First-principles data

1. CsLiCdO₂ (C2/m, no. 12): r2SCAN+D3(BJ)-ATM mean electronic relative permittivity 3.766, long-wavelength refractive index (mean over directions) 1.941
2. BaAg₂SnS₂Se₂ (C2, no. 5), -1% isotropic strain within the (001) plane: r2SCAN meta-GGA energy relative to the unstrained cell 0.856 meV/atom, mean in-plane stress, positive in tension -0.516 GPa
3. ZnMn3Te4 (R3m): LDA+SOC (remark: not the ground state) computed band gap 0.00 eV
4. YAlO3 (Pnma), -2.4% biaxial strain in the (001) plane, other dimensions held: HISS computed smallest direct gap 8.152 eV
5. WPtCu (P4/nmm, no. 129), +2% isotropic strain within the (110) plane: DFT (PBEsol) volume 14.2 Å³ per atom
6. LaInF₆ (Fm3̄m, no. 225), +1% isotropic strain within the (001) plane: vdW-DF3-opt1 computed smallest direct gap 5.840 eV
7. CsCaLaBr₆ (P312, no. 149): vdW-DF3-opt1 (remark: doubtful: it relaxed to a cell whose proportions differ from the given one's by over 8%) volume 40.1 Å³ per atom
8. SrBaF₄ (R3̄m, no. 166): WC computed band gap 6.73 eV
9. SrPt₂Zn₃ (P6/mmm, no. 191): HSE06 hybrid DFT energy of formation -0.69 eV per atom
10. Ti₂WPd₃Ge₃ (Amm2, no. 38): DFT (PBEsol) lowest optical phonon at the zone centre (negative if imaginary) 97.18 cm⁻¹
11. In₂MnZnF₆ (Fm3̄m, no. 225), +1% isotropic strain within the (110) plane: r2SCAN meta-GGA lowest optical phonon at the zone centre (negative if imaginary) -43.64 cm⁻¹
12. BaSr₃Pd (Pm3̄m, no. 221): DFT-LDA (remark: doubtful: the cell isn't fully relaxed) energy of formation -0.22 eV per atom
13. CaMg₂Ga₂ (I4/mmm, no. 139): DFT (PBEsol) density of states within about 0.2 eV of the Fermi level 0.488 states/eV per atom
14. Rb₂KNaPt₂C₄ (Cm, no. 8): PET-OMAD-S (machine-learned potential) volume 23.6 Å³ per atom
15. Sb₃Se₂ (R3̄m, no. 166), -2.4% isotropic strain within the (0001) plane: GAM (remark: doubtful) energy relative to the unstrained cell 5.154 meV/atom
16. WTe₂ (P6̄m2, no. 187): rVV10 (remark: without LO-TO splitting) top optical phonon 230 cm⁻¹
17. GeSiC (P3m1), at 3 GPa: HSE06 hybrid DFT density of states within about 0.2 eV of the Fermi level 0.151 states/eV per atom
18. M-YTaO₄ (C2/c, no. 15): HSE06 hybrid DFT computed band gap 5.75 eV [observed: optical gap 5.0 eV (single crystal, absorption edge from Tauc plots of polarized transmittance)]
19. SnGe₂SiO₈ (Immm, no. 71): DSH computed smallest direct gap 5.596 eV
20. SnBi₂Se₂Te₂ (R3m, no. 160): rVV10 (remark: without LO-TO splitting) top optical phonon 155 cm⁻¹
21. AuSn₂ (I4/mcm, no. 140): DFT (PBEsol) lowest optical phonon at the zone centre (negative if imaginary) 14.79 cm⁻¹
22. Ca4TeSe3 (R-3m): optB88-vdW volume 27.7 Å³ per atom
23. Zr₃PdZn₂ (P4/mmm, no. 123): HSE06 hybrid DFT computed band gap 0.00 eV
24. SrAl2S2Se2 (Cccm): PET-OMat-S+D3(BJ) (machine-learned potential) elastic Debye temperature 293.2 K